Cr3Rh2N (P4_132, cubic) by r2SCAN -> shear modulus 84.0 GPa, Young modulus 217 GPa, Poisson's coefficient ν 0.29, density 8.53 g/cm³, bulk modulus (K) 173 GPa, universal anisotropy index (5G_V/GR + KV/KR − 6) 0.06
cubic NbN by r2SCAN -> shear modulus 131 GPa, Young modulus 347 GPa, Poisson's coefficient ν 0.32, density 8.27 g/cm³, bulk modulus (K) 326 GPa, universal anisotropy index (5G_V/GR + KV/KR − 6) 2.5; vs measured: shear modulus 165 GPa (Voigt average of elastic constants measured by neutron scattering), Young's modulus 360 GPa (cubic, 298 K), Poisson's ratio 0.26 (sound velocity), density 8.43 g/cm³ (B1 (NaCl)), bulk modulus 319 GPa (on a polycrystal)
Sc9MgHf2 (P4/mmm, tetragonal) by r2SCAN -> shear modulus 31.3 GPa, Young modulus 80.0 GPa, Poisson's coefficient ν 0.28, density 4.50 g/cm³, bulk modulus (K) 59.5 GPa, universal anisotropy index (5G_V/GR + KV/KR − 6) 1.4
V2Co3Ir3 (Pmmm) by r2SCAN -> shear modulus 161 GPa, Young modulus 396 GPa, Poisson's coefficient ν 0.23, density 14.2 g/cm³, bulk modulus (K) 244 GPa, universal anisotropy index (5G_V/GR + KV/KR − 6) 0.54
Hf2Rh6C (Fm-3m) by r2SCAN -> shear modulus 109 GPa, Young modulus 286 GPa, Poisson's coefficient ν 0.31, density 12.9 g/cm³, bulk modulus (K) 249 GPa, universal anisotropy index (5G_V/GR + KV/KR − 6) 0.17
HfZrNi4Al2 (P-6m2, hexagonal) by r2SCAN -> shear modulus 69.4 GPa, Young modulus 183 GPa, Poisson's coefficient ν 0.32, density 8.09 g/cm³, bulk modulus (K) 165 GPa, universal anisotropy index (5G_V/GR + KV/KR − 6) 0.03
BaPdGe2 (R-3m, rhombohedral) by r2SCAN -> shear modulus 22.7 GPa, Young modulus 61.1 GPa, Poisson's coefficient ν 0.35, density 6.75 g/cm³, bulk modulus (K) 65.9 GPa, universal anisotropy index (5G_V/GR + KV/KR − 6) 7.3
DyRu4B4 (I4_1/acd, tetragonal) by r2SCAN -> shear modulus 116 GPa, Young modulus 303 GPa, Poisson's coefficient ν 0.31, density 9.77 g/cm³, bulk modulus (K) 259 GPa, universal anisotropy index (5G_V/GR + KV/KR − 6) 0.07
Y3ScMg4 (P4/mmm) by r2SCAN -> shear modulus 27.9 GPa, Young modulus 69.5 GPa, Poisson's coefficient ν 0.25, density 3.19 g/cm³, bulk modulus (K) 45.8 GPa, universal anisotropy index (5G_V/GR + KV/KR − 6) 2.6
ordered Ba0.75Ca0.25F2 (I4/mmm, tetragonal) by r2SCAN -> shear modulus 27.5 GPa, Young modulus 72.3 GPa, Poisson's coefficient ν 0.32, density 4.62 g/cm³, bulk modulus (K) 66.1 GPa, universal anisotropy index (5G_V/GR + KV/KR − 6) 0.03
europium-intercalated graphite (EuC6) by r2SCAN -> shear modulus 108 GPa, Young modulus 265 GPa, Poisson's coefficient ν 0.22, density 4.83 g/cm³, bulk modulus (K) 111 GPa, universal anisotropy index (5G_V/GR + KV/KR − 6) 13
Ca2PdAg (P2_1/m, monoclinic) by r2SCAN -> shear modulus 19.8 GPa, Young modulus 52.0 GPa, Poisson's coefficient ν 0.31, density 4.91 g/cm³, bulk modulus (K) 45.1 GPa, universal anisotropy index (5G_V/GR + KV/KR − 6) 0.60
NbIrGe (Pnma, orthorhombic) by r2SCAN -> shear modulus 103 GPa, Young modulus 270 GPa, Poisson's coefficient ν 0.31, density 12.7 g/cm³, bulk modulus (K) 241 GPa, universal anisotropy index (5G_V/GR + KV/KR − 6) 0.20
KBiMgBr6 (P312) by r2SCAN+rVV10 -> shear modulus 6.9 GPa, Young modulus 18.4 GPa, Poisson's coefficient ν 0.33, density 4.09 g/cm³, bulk modulus (K) 15.7 GPa, universal anisotropy index (5G_V/GR + KV/KR − 6) 1.6
SnS2 (R-3m, rhombohedral) by r2SCAN+rVV10 -> shear modulus 22.2 GPa, Young modulus 55.1 GPa, Poisson's coefficient ν 0.24, density 4.34 g/cm³, bulk modulus (K) 25.0 GPa, universal anisotropy index (5G_V/GR + KV/KR − 6) 6.1; vs measured: SnS2 (P-3m1): bulk modulus 27.9 GPa; SnS2 (berndtite, P-3m1): density 4.5 g/cm³ (synthetic)
ordered Mo3Ge0.75Si0.25 (Pmmm, orthorhombic) by r2SCAN -> shear modulus 131 GPa, Young modulus 337 GPa, Poisson's coefficient ν 0.28, density 9.73 g/cm³, bulk modulus (K) 256 GPa, universal anisotropy index (5G_V/GR + KV/KR − 6) 0.14